DFT results

InNaF$_4$ [P2/c, #13] was studied in r2SCAN, where its mean atomic volume equals 13.9 Å3/atom.
Within r²SCAN+rVV10, Li$_2$CsBr$_3$ [Cmc2$_1$, #36] is found to have a mean atomic volume of 29.9 Å3/atom.
CsMn4AsSe3 [Amm2] was studied in HSE06, where its mean atomic volume equals 32.1 Å3/atom.
Experimentally, LaKP2S6 (P21/c) has a volume of 24.10 Å³/atom (169 K, diffraction). Within r2SCAN, LaKP$_2$S$_6$ [P2$_1$, #4] is found to have a mean atomic volume of 25.1 Å3/atom.